Simulation summary

Q: What does r2SCAN+rVV10 give for InAl<sub>2</sub>P<sub>3</sub> in Imm2?
A: The elastic shear modulus is 45 GPa and the E is 114 GPa.

Task: estimate the r²SCAN result for Ti<sub>8</sub>W<sub>7</sub> in P4<sub>2</sub>/mnm.
Answer: elastic shear modulus 67 GPa and E 182 GPa

Q: What does r²SCAN give for Ti<sub>6</sub>AlGe in P-6m2?
A: The elastic shear modulus is 39 GPa and the E is 105 GPa.

Task: estimate the r²SCAN result for InB<sub>3</sub>O<sub>6</sub> in C2.
Answer: elastic shear modulus 22 GPa and E 61 GPa

Q: What does r²SCAN give for zinc-blende ZnSe in F-43m?
A: The elastic shear modulus is 30 GPa and the E is 78 GPa.
In the lab, it shows a shear modulus of 29.1 GPa and a Young's modulus of 67 GPa (polycrystal, standard CVD).

Task: estimate the r2SCAN+rVV10 result for Cu<sub>2</sub>GeTe<sub>3</sub> (copper germanium telluride) in Imm2.
Answer: elastic shear modulus 25 GPa and E 66 GPa

Task: estimate the r²SCAN result for ZrTi2Sb in P42/mmc.
Answer: elastic shear modulus 41 GPa and E 110 GPa

Task: estimate the r²SCAN result for MgNi<sub>4</sub>Ga<sub>3</sub> in Im-3m.
Answer: elastic shear modulus 53 GPa and E 144 GPa

Q: What does r²SCAN give for Nb<sub>2</sub>AlC MAX phase?
A: The elastic shear modulus is 120 GPa and the E is 296 GPa.
As measured, it has a shear modulus of 117 GPa (polycrystal, ultrasonic speeds of sound) and a Young's modulus of 286 GPa.

Task: estimate the r²SCAN result for NiAs-type beryllium selenide.
Answer: elastic shear modulus 21 GPa and E 60 GPa

Q: What does r²SCAN give for Mg<sub>2</sub>CdO<sub>3</sub> in P-3m1?
A: The elastic shear modulus is 90 GPa and the E is 227 GPa.

Task: estimate the r²SCAN result for TaNbAl6 in P4/mmm.
Answer: elastic shear modulus 115 GPa and E 271 GPa

Q: What does r2SCAN+rVV10 give for LaCuSb<sub>2</sub> in P4/nmm?
A: The elastic shear modulus is 31 GPa and the E is 82 GPa.

Q: What does r²SCAN give for ordered Hf<sub>0.75</sub>Ti<sub>0.25</sub>O<sub>2</sub> in P-1?
A: The elastic shear modulus is 88 GPa and the E is 228 GPa.

Q: What does r²SCAN give for BaSb<sub>2</sub>O<sub>6</sub> (barium antimonate) in P-31m?
A: The elastic shear modulus is 44 GPa and the E is 114 GPa.

Q: What does r²SCAN give for CoNi<sub>3</sub>Si<sub>4</sub> in Pm?
A: The elastic shear modulus is 92 GPa and the E is 237 GPa.

Q: What does r²SCAN give for BaZnO2 in P3121?
A: The elastic shear modulus is 36 GPa and the E is 97 GPa.

Task: estimate the r²SCAN result for Y2MnC4 in Ibam, #72.
Answer: elastic shear modulus 57 GPa and E 148 GPa

Task: estimate the r²SCAN result for L12 YAl3 in Pm-3m.
Answer: elastic shear modulus 71 GPa and E 166 GPa

Task: estimate the r²SCAN result for Li<sub>2</sub>ThPt<sub>2</sub> in R-3m.
Answer: elastic shear modulus 29 GPa and E 79 GPa

Task: estimate the r²SCAN result for Li<sub>2</sub>Mg<sub>2</sub>Ga in Cmcm.
Answer: elastic shear modulus 27 GPa and E 64 GPa

Q: What does r²SCAN give for Sc7SiS5 in Cmcm?
A: The elastic shear modulus is 56 GPa and the E is 141 GPa.

Task: estimate the r2SCAN+rVV10 result for Pd<sub>3</sub>Te<sub>2</sub> in Cmcm.
Answer: elastic shear modulus 29 GPa and E 82 GPa

Q: What does r²SCAN give for W<sub>2</sub>Mn<sub>3</sub>Si in P6<sub>3</sub>/mmc?
A: The elastic shear modulus is 158 GPa and the E is 391 GPa.